Benchmark for orthorhombic NiGe (Pnma)

Volume
- calculated, GGA-PBEsol: 13.12 Å³/atom
- calculated, r2SCAN meta-GGA: 13.29 Å³/atom
- calculated, WC: 13.22 Å³/atom
- calculated, vdW-DF-C09: 13.4 Å³/atom
- calculated, HSE12s: 13.07 Å³/atom
- calculated, r²SCAN-L: 13.56 Å³/atom
- calculated, PW91: 13.83 Å³/atom
- calculated, RPBE: 14.25 Å³/atom
- calculated, PET-MAD-S 1.6 (machine-learned potential): 13.3 Å³/atom
- calculated, DFT-LDA: 12.73 Å³/atom
- calculated, HSE06 hybrid DFT: 13.17 Å³/atom
- calculated, CHGNet 0.3.0 (machine-learned potential): 13.68 Å³/atom
- calculated, vdW-DF-cx: 13.4 Å³/atom
- calculated, GGA-PBE: 13.74 Å³/atom
- measured: 13.40 Å³/atom (diffraction)

Melting point
- calculated, GGA-PBEsol: 1095 K
- measured: 860 °C, or 1133 K
- measured: 850 °C, or 1123 K